Computed values

1. TiMgTeO6 in #149: r2SCAN+D3(BJ) formation energy -2.29 eV/atom
2. AlGa2PAs2 in I-4m2: DFT-PBEsol formation energy -0.38 eV/atom
3. InSrSiH in #156: DFT-PBEsol formation energy -0.35 eV/atom
4. ZnMg3Hg3Se7 in #146: DFT-PBEsol formation energy -0.69 eV/atom
5. ordered AgIn0.5Al0.5TeSe in #1: DFT-r2SCAN formation energy -0.51 eV/atom
6. AlB2-type scandium diboride: DFT (LDA) (remark: doubtful: it includes the strain energy of another functional's geometry) formation energy -0.91 eV/atom; vs measured: formation enthalpy -307 kJ/mol (298 K, solute-solvent drop calorimetry)
7. Au5SiP in P4/mmm: r2SCAN+rVV10 formation energy 0.26 eV/atom
8. PtW in #38: AM05 (remark: doubtful: it includes the strain energy of another functional's geometry) formation energy -0.20 eV/atom
9. ordered Hf0.5Zr0.5MoN2 in #10: DFT-HSE06 (remark: doubtful: it includes the strain energy of another functional's geometry) formation energy -0.91 eV/atom
10. SnPbAuBr7 in P1: PET-MAD-S 1.6 (machine-learned potential) formation energy -0.80 eV/atom
11. NbHfF6 in #225: DFT-r2SCAN formation energy -3.16 eV/atom
12. Zn3Hf in #221: SOGGA formation energy -0.20 eV/atom
13. PbSi8C in R3m: DFT-PBEsol formation energy 0.37 eV/atom
14. InKRb2IBr3 in #6: DFT-r2SCAN formation energy -1.69 eV/atom
15. Ga6PAs4Sb in #25: PET-OMAD-S (machine-learned potential) formation energy -0.28 eV/atom
16. ordered SrMo2Si1.5Ge0.5C in #107: rev-vdW-DF2 (remark: doubtful: it includes the strain energy of another functional's geometry) formation energy -0.25 eV/atom
17. ordered W0.25Mo0.75S2 in #187: r2SCAN+D3(BJ) formation energy -1.05 eV/atom
18. Mn2La2O3S2 in #139: WC (remark: not the ground state; doubtful: it includes the strain energy of another functional's geometry) formation energy -2.27 eV/atom
19. MgCaSrN6C6O6 in #146: vdW-DF2 formation energy -1.33 eV/atom
20. TiCs2IBr4Cl in #107: DFT (LDA) formation energy -1.84 eV/atom
21. Nb4Ta3 in #139: r2SCAN+D3(BJ) formation energy 0.00 eV/atom
22. NiPdTe4 in #10: rSCAN (remark: doubtful: it includes the strain energy of another functional's geometry) formation energy -0.27 eV/atom
23. ordered Zr0.5Ti0.5As in #186: optB88-vdW (remark: doubtful: it includes the strain energy of another functional's geometry) formation energy -1.06 eV/atom
24. Cu2BaTe2 in #164: DFT (LDA) formation energy -0.65 eV/atom